Simulation summary

formula, space group, functional, remark, atomic volume [Å^3/atom], observed
C10F8, No. 14, r²SCAN+D3(BJ), doubtful: two programs disagree under rVV10, 12.0, "volume 11.76 Å³/atom (100 K, diffraction)"
Ca2Fe2Sn2C, C2/m, DFT-PBEsol, -, 18.9, -